Calculated properties

In3SbTe6 (space group R3m, rhombohedral) | vdW-DF-cx | density of states within about 0.2 eV of the Fermi energy 0.297 states/eV per atom
Cu2Co (space group I4/mmm, tetragonal) | DFT (LDA) | density of states within about 0.2 eV of the Fermi energy 0.907 states/eV per atom | Fermi-surface average of v_F 3.306 10⁵ m/s | spin polarization ratio near the Fermi energy -63.17 % | maximum site-projected spin moment 1.572 Bohr magnetons
IrRu (space group R-3m, rhombohedral), +1.2% shear strain between [0001] and [1-100] | DFT-PBEsol | density of states within about 0.2 eV of the Fermi energy 0.892 states/eV per atom | Fermi-surface average of v_F 7.031 10⁵ m/s | energy difference ΔE with respect to the unstrained lattice 1.420 meV atom⁻¹ | shear stress component 2.751 GPa
GeSc2SeTe3 (space group R3m, rhombohedral) | r2SCAN+rVV10 | density of states within about 0.2 eV of the Fermi energy 0.131 states/eV per atom
MnCuTe2 (space group R-3m, rhombohedral) | DFT-PBE | density of states within about 0.2 eV of the Fermi energy 0.320 states/eV per atom | Fermi-surface average of v_F 7.162 10⁵ m/s | spin polarization ratio near the Fermi energy 61.81 % | maximum site-projected spin moment 3.903 Bohr magnetons
MoVLa2N4 (space group P-6m2, hexagonal) | rSCAN | density of states within about 0.2 eV of the Fermi energy 0.382 states/eV per atom
NbRuSr2O6 (space group I4/m, tetragonal), +1.6% biaxial strain in the (001) plane, other dimensions held | DFT-PBEsol | density of states within about 0.2 eV of the Fermi energy 0.340 states/eV per atom | spin polarization ratio near the Fermi energy -72.58 % | maximum site-projected spin moment 0.750 Bohr magnetons | energy difference ΔE with respect to the unstrained lattice 7.401 meV atom⁻¹ | average of the two in-plane principal stresses (tension taken as positive) 6.236 GPa
InZnAg6 (space group P4/mmm, tetragonal) | DFT (LDA) (remark: doubtful: the k-mesh, or the interpolation on it, may be too coarse) | density of states within about 0.2 eV of the Fermi energy 0.299 states/eV per atom
rock-salt TiC (space group Fm-3m) | AM05 | density of states within about 0.2 eV of the Fermi energy 0.151 states/eV per atom | Fermi-surface average of v_F 5.637 10⁵ m/s | isotropic shear modulus μ (Hill approximation) 188.6 GPa | Young's modulus E in the Hill approximation 457.9 GPa | single-crystal elastic constant C11 559.3 GPa | single-crystal elastic constant C12 120.8 GPa [observed: shear modulus = 186 GPa (single crystal, 298 K, carbon-deficient, C/Ti 0.91), Young's modulus = 460 GPa (sound velocity), C11 = 500 GPa (NaCl structure), C12 = 113 GPa (cubic, single crystal, 298 K)]
TlSe (space group P63/mmc), +1% biaxial strain in the (0001) plane | PBE+D3 | density of states within about 0.2 eV of the Fermi energy 0.538 states/eV per atom | Fermi-surface average of v_F 5.446 10⁵ m/s
Li2CdSn (space group Fm-3m) | DFT-PBEsol | density of states within about 0.2 eV of the Fermi energy 0.327 states/eV per atom | Fermi-surface average of v_F 9.499 10⁵ m/s
WNbTe4 (space group P-6m2, hexagonal), -2% biaxial strain in the (0001) plane | DFT (r2SCAN) | density of states within about 0.2 eV of the Fermi energy 0.563 states/eV per atom